Simulation summary

In2Ga2AlAs3P2 [Cm] / DD-RSH-CAM / calculated band gap 1.47 eV
ilmenite-type CaSnO3, -3% [11-20] uniaxial strain / CAM-B3LYP (remark: doubtful: the step to a band edge, which was taken from another method's bands, may not hold here) / calculated band gap 8.00 eV; vs measured: unstrained CaSnO3 (R-3): band gap = 4.4 eV (powder, optical absorption)